La₅YO₉ (R3, No. 146) / SevenNet-0 (machine-learned potential) / Hill-averaged shear modulus G_H 27.97 GPa / Young's modulus (Voigt–Reuss–Hill average) 77.43 GPa / elastic constant C11 182.4 GPa / elastic constant C12 117.7 GPa / elastic constant C13 77.97 GPa / elastic constant C33 127.2 GPa
SnGe (F-43m) / PBE / Hill-averaged shear modulus G_H 29.04 GPa / Young's modulus (Voigt–Reuss–Hill average) 71.36 GPa / elastic constant C11 71.99 GPa / elastic constant C12 29.74 GPa / elastic constant C44 35.94 GPa
ZrTi₂PtSi₄ (Pm, No. 6) / PET-OMat-S (machine-learned potential) / Hill-averaged shear modulus G_H 55.83 GPa / Young's modulus (Voigt–Reuss–Hill average) 147.4 GPa
GaAlO₃ (R-3, No. 148) / PBEsol / Hill-averaged shear modulus G_H 117.3 GPa / Young's modulus (Voigt–Reuss–Hill average) 300.8 GPa / elastic constant C11 422.6 GPa / elastic constant C12 166.6 GPa / elastic constant C13 125.4 GPa
Cd₂HgSe₃ (P3m1, No. 156) / PBEsol / Hill-averaged shear modulus G_H 14.67 GPa / Young's modulus (Voigt–Reuss–Hill average) 40.23 GPa / elastic constant C11 76.73 GPa / elastic constant C12 42.38 GPa / elastic constant C13 37.43 GPa / elastic constant C33 80.35 GPa
ordered Ti₀.₅Zr₀.₅C (P4/nmm, No. 129) / SevenNet-l3i5 (machine-learned potential) / Hill-averaged shear modulus G_H 159.5 GPa / Young's modulus (Voigt–Reuss–Hill average) 384.3 GPa / elastic constant C11 429.4 GPa / elastic constant C12 134.5 GPa / elastic constant C13 84.52 GPa / elastic constant C33 485.9 GPa
TiTaRe₂ (Pmmm, No. 47) / PET-OMAD-S (machine-learned potential) / Hill-averaged shear modulus G_H 88.28 GPa / Young's modulus (Voigt–Reuss–Hill average) 236.7 GPa / ν_VRH 0.341 / polycrystalline longitudinal sound velocity 4.738 km/s / isotropic aggregate V_S 2.328 km/s / Debye temperature Θ_D from the average sound velocity 313.4 K
RuRhCo₈ (P3m1, No. 156) / MACE-MPA-0 (machine-learned potential) / Hill-averaged shear modulus G_H 102.0 GPa / Young's modulus (Voigt–Reuss–Hill average) 263.2 GPa / elastic constant C11 366.8 GPa / elastic constant C12 153.2 GPa / elastic constant C13 112.0 GPa / elastic constant C33 391.1 GPa
AlNbO₄ (I4₁/a, No. 88) / SevenNet-l3i5 (machine-learned potential) / Hill-averaged shear modulus G_H 39.31 GPa / Young's modulus (Voigt–Reuss–Hill average) 111.0 GPa / elastic constant C11 417.6 GPa / elastic constant C12 172.9 GPa / elastic constant C13 136.5 GPa / elastic constant C33 243.1 GPa
Ta₂Mo₄CN₅ (P3m1, No. 156) / PET-OMat-S (machine-learned potential) / Hill-averaged shear modulus G_H 196.3 GPa / Young's modulus (Voigt–Reuss–Hill average) 491.7 GPa / elastic constant C11 507.8 GPa / elastic constant C12 202.9 GPa / elastic constant C13 220.4 GPa / elastic constant C33 711.7 GPa
wurtzite HgTe, in the CdTe lattice / LDA (remark: doubtful) / Hill-averaged shear modulus G_H 13.29 GPa / Young's modulus (Voigt–Reuss–Hill average) 36.64 GPa / elastic constant C11 68.53 GPa / elastic constant C12 45.94 GPa / elastic constant C13 35.05 GPa / elastic constant C33 84.19 GPa [expt.: unstrained HgTe (F-43m): shear modulus = 14.7 GPa, Young's modulus = 39.4 GPa (290 K, Hill average from single-crystal stiffnesses)]
InGaSn2O6 (R3) / SevenNet-0 (machine-learned potential) / Hill-averaged shear modulus G_H 45.38 GPa / Young's modulus (Voigt–Reuss–Hill average) 122.8 GPa / elastic constant C11 219.1 GPa / elastic constant C12 129.9 GPa / elastic constant C13 99.79 GPa / elastic constant C33 177.3 GPa
Hf₂VWMn₄ (R-3m, No. 166) / PET-OMat-S (machine-learned potential) / Hill-averaged shear modulus G_H 75.70 GPa / Young's modulus (Voigt–Reuss–Hill average) 200.7 GPa / elastic constant C11 287.4 GPa / elastic constant C12 131.9 GPa / elastic constant C13 155.6 GPa / elastic constant C33 267.3 GPa
FeScO₃ (R32, No. 155) / MACE-MPA-0 (machine-learned potential) / Hill-averaged shear modulus G_H 68.26 GPa / Young's modulus (Voigt–Reuss–Hill average) 180.9 GPa
MoZrN2 (P63/mmc) / MACE-MPA-0 (machine-learned potential) / Hill-averaged shear modulus G_H 131.9 GPa / Young's modulus (Voigt–Reuss–Hill average) 349.1 GPa / elastic constant C11 506.3 GPa / elastic constant C12 229.6 GPa / elastic constant C13 234.6 GPa / elastic constant C33 560.5 GPa
Cu₂Zn₃O₅ (R3m, No. 160) / MACE-MPA-0 (machine-learned potential) / Hill-averaged shear modulus G_H 25.62 GPa / Young's modulus (Voigt–Reuss–Hill average) 72.03 GPa / elastic constant C11 186.3 GPa / elastic constant C12 111.5 GPa / elastic constant C13 90.95 GPa / elastic constant C33 185.0 GPa
Ge2N2O (Cmc21) / PBEsol / Hill-averaged shear modulus G_H 60.60 GPa / Young's modulus (Voigt–Reuss–Hill average) 145.1 GPa
Sc₃YIn₂Ga₃As₉ (P31m, No. 157) / MACE-MPA-0 (machine-learned potential) / Hill-averaged shear modulus G_H 25.69 GPa / Young's modulus (Voigt–Reuss–Hill average) 68.90 GPa / elastic constant C11 105.0 GPa / elastic constant C12 50.70 GPa / elastic constant C13 56.86 GPa / elastic constant C33 113.4 GPa
Mn₆Pt₅Cu (Pmmm, No. 47) / PET-OMat-S (machine-learned potential) / Hill-averaged shear modulus G_H 54.05 GPa / Young's modulus (Voigt–Reuss–Hill average) 143.2 GPa
CsKMgSe₂ (P-4m2, No. 115) / r2SCAN / Hill-averaged shear modulus G_H 8.61 GPa / Young's modulus (Voigt–Reuss–Hill average) 23.26 GPa / elastic constant C11 34.73 GPa / elastic constant C12 23.91 GPa / elastic constant C13 17.37 GPa
Fe7Pt8Pd (Cmmm) / SevenNet-0 (machine-learned potential) / Hill-averaged shear modulus G_H 53.39 GPa / Young's modulus (Voigt–Reuss–Hill average) 144.9 GPa / ν_VRH 0.357 / polycrystalline longitudinal sound velocity 3.971 km/s / isotropic aggregate V_S 1.873 km/s / Debye temperature Θ_D from the average sound velocity 260.1 K
ordered AlP₀.₂As₀.₈ (R3m, No. 160) / PET-MAD-S 1.6 (machine-learned potential) / Hill-averaged shear modulus G_H 41.08 GPa / Young's modulus (Voigt–Reuss–Hill average) 103.1 GPa / elastic constant C11 132.6 GPa / elastic constant C12 42.65 GPa / elastic constant C13 34.17 GPa / elastic constant C33 142.2 GPa
Ca₂NF (P-3m1, No. 164) / LDA / Hill-averaged shear modulus G_H 32.86 GPa / Young's modulus (Voigt–Reuss–Hill average) 86.29 GPa / elastic constant C11 164.1 GPa / elastic constant C12 57.25 GPa / elastic constant C13 16.49 GPa
HfTaC2 (P4/mmm) / PET-OMat-S (machine-learned potential) / Hill-averaged shear modulus G_H 193.1 GPa / Young's modulus (Voigt–Reuss–Hill average) 468.2 GPa / elastic constant C11 515.8 GPa / elastic constant C12 181.9 GPa / elastic constant C13 111.8 GPa / elastic constant C33 598.0 GPa [expt.: HfTaC2 (alloy, Fm-3m): Young's modulus = 549 GPa (95.7% dense)]